Computed values

Calculations on orthorhombic SiSe<sub>2</sub> in Ibam, #72 with rev-vdW-DF2 yield an average electron effective mass of 0.58 m_0.
With PBEsol, we obtain for 4H-Ag in P63/mmc (-1.2% biaxial strain in the (0001) plane) an average volume per atom of 16 Å³ per atom. In the lab, unstrained Ag (P63/mmc) shows a volume of 18.04 Å³/atom (diffraction).
With PBEsol, we obtain for NiFe in P4/nmm, #129 (-1% (110) biaxial strain) a calculated band gap of 0.0 eV.
With PET-OMat-S (machine-learned potential), we obtain for In2NTe in R-3m (remark: without LO-TO splitting) a highest Γ-point phonon frequency of 156 cm⁻¹.
With PBEsol, we obtain for CaAgAs in P63/mmc a density ρ of 5.689 g/cm^3, an average nearest-neighbor distance ⟨d<sub>NN</sub>⟩ of 2.767 Å, an a of 4.423 Å, a unit cell dimension c of 7.680 Å and an average Ca-site bond length (12 nearest neighbors) of 3.195 Å.
Calculations on Li<sub>2</sub>Cr<sub>3</sub>TeO<sub>8</sub> in R-3m, #166 (+1.5% (10-10) biaxial strain) with PET-OMat-S (machine-learned potential) yield an average volume per atom of 12 Å³ per atom.
Calculations on a sheet of Pt<sub>2</sub>SSe<sub>3</sub> with LDA (remark: doubtful) yield a valence band maximum below the vacuum level of 5.6 eV.
With GLLB-SC, we obtain for ZrTiO<sub>4</sub> in Pc, #7 (+5.4% [001]/[010] shear strain) a calculated lowest direct band-gap energy E<sub>dir</sub> of 5.292 eV. Measurements on unstrained ZrTiO4 (alloy, Pbcn) find a band gap of 3.65 eV (diffuse reflectance at room temperature).
Calculations on bcc Fe in Im-3m with PBE yield a net magnetization of 2.1 μB per atom. Measurements on it find a saturation moment per atom of 2.2 μB (bulk).
Calculations on Ti<sub>2</sub>Si<sub>4</sub>C<sub>5</sub> in R-3m, #166 (with the lattice vectors of Zr<sub>2</sub>Si<sub>4</sub>C<sub>5</sub>) with rVV10 yield an average nearest-neighbor distance ⟨d<sub>NN</sub>⟩ of 2.004 Å and an average Ti-site bond length (6 nearest neighbors) of 2.331 Å.
With HSE03, we obtain for a sheet of BiSbSeTe<sub>2</sub> (remark: doubtful) an electron affinity χ of 4.5 eV.
With PBE, we obtain for CuInSe<sub>2</sub> in C2/m, #12 (remark: without LO-TO splitting) a highest Γ-point phonon frequency of 162 cm⁻¹. Experimentally, CuInSe2 (I-42d) has a highest zone-centre phonon of 212 cm⁻¹ (unpolarised far-infrared reflectivity).
With PBEsol, we obtain for Hg2ZnS2Se in I-4m2 a bulk modulus B of 62 GPa.
With PBE, we obtain for HfZrGe<sub>2</sub>O<sub>8</sub> in I-4, #82 (+1.5% (001) biaxial strain) (remark: doubtful) a direction-averaged hole mass m<sub>h</sub> (harmonic mean) of 5.115 m_0.
With PBE, we obtain for Mg3GaAlO6 in R3m a formation energy from the elements of -2.4 eV per atom.
Calculations on B2 AuMn in Pm-3m with rVV10 (remark: not the ground state) yield a Debye characteristic temperature from elastic data of 209.5 K.
With PBE, we obtain for Sr<sub>2</sub>RuNbO<sub>6</sub> in P4/mmm, #123 (+1% (001) biaxial strain) an a of 4.073 Å, a unit cell dimension c of 7.938 Å, a density ρ of 5.866 g/cm^3, an average nearest-neighbor distance ⟨d<sub>NN</sub>⟩ of 2.145 Å, a shortest Ru nearest-neighbour distance of 2.022 Å and a first-shell Ru bond distance (max.) of 2.037 Å.
Calculations on SiGe<sub>3</sub> in P-4m2, #115 (-1% (001) biaxial strain) with HSE06 yield a calculated band gap of 1.0 eV.
With PBE+U, we obtain for RbMnSO<sub>4</sub> in P2<sub>1</sub>/c, #14 an a of 5.665 Å, a b-axis lattice constant of 9.078 Å, a unit cell dimension c of 10.67 Å and an interaxial angle β in the conventional cell of 109.7 °.
Calculations on HfTiZr<sub>2</sub>O<sub>8</sub> in I-42m, #121 (under uniaxial strain of +0.75% in the [001] direction) with PBE yield an average electron effective mass of 2.96 m_0.
With PBE, we obtain for Cd<sub>5</sub>ZnSe<sub>6</sub> in R3, #146 a formation energy from the elements of -0.6 eV per atom.
Calculations on Cu<sub>2</sub>SnWO<sub>6</sub> in R-3, #148 with LAK (remark: doubtful) yield a direction-averaged hole mass m<sub>h</sub> (harmonic mean) of 4.268 m_0.
With PBE, we obtain for FeGeO<sub>3</sub> in C2/c, #15 an average volume per atom of 12 Å³ per atom. Measurements on it find a volume of 11.36 Å³/atom (diffraction).
With RPBE, we obtain for MgAlCH in P4/mmm, #123 (under uniaxial strain of -1.5% in the [110] direction) (remark: without LO-TO splitting) a highest Γ-point phonon frequency of 943 cm⁻¹.
With PBE+D3(BJ), we obtain for W2Sn2S3Se5 in P3m1 (at 6 GPa) an a of 3.354 Å, a unit cell dimension c of 23.65 Å, a density ρ of 7.899 g/cm^3, an average nearest-neighbor distance ⟨d<sub>NN</sub>⟩ of 2.563 Å, a shortest W nearest-neighbour distance of 2.445 Å and a first-shell W bond distance (max.) of 2.540 Å.
With PBEsol, we obtain for CuAlCr<sub>2</sub>Te<sub>6</sub> in R3, #146 a net magnetization of 0.5 μB per atom.
Calculations on RhTe<sub>2</sub> in Pnnm, #58 (under uniaxial strain of +1% in the [010] direction) with PBE (remark: doubtful: the average over energy may be far from the value at the Fermi level itself, and can even change the other way) yield an average DOS within approximately ±0.2 eV of the Fermi level of 0.777 states/eV per atom.
With PBE+D3(BJ), we obtain for Pb4C3Ge in P-43m an average volume per atom of 22 Å³ per atom.
Calculations on TaTi<sub>2</sub>VO<sub>8</sub> in Cm, #8 with PET-OMat-S+D3(BJ) (machine-learned potential) yield an average volume per atom of 13 Å³ per atom.
With RPBE, we obtain for BaAl<sub>4</sub> in I4/mmm, #139 (+3% (001) biaxial strain) an average DOS within approximately ±0.2 eV of the Fermi level of 0.316 states/eV per atom, an E<sub>strained</sub> − E<sub>unstrained</sub> of 11.36 meV per atom and a half-trace of the in-plane stress tensor (compression negative) of 2.297 GPa.
Calculations on CrO<sub>3</sub> in Ama2, #40 (-3.6% (001) biaxial strain) with PBE yield a calculated band gap of 1.9 eV. Measurements on unstrained CrO3 (Ama2) find an optical gap of 2.0 eV.
With PBEsol, we obtain for 2H-CaGe<sub>2</sub> an a of 3.993 Å, a unit cell dimension c of 10.04 Å, a density ρ of 4.438 g/cm^3, an average nearest-neighbor distance ⟨d<sub>NN</sub>⟩ of 2.684 Å and a shortest distance between calcium and a neighbouring atom of 2.970 Å.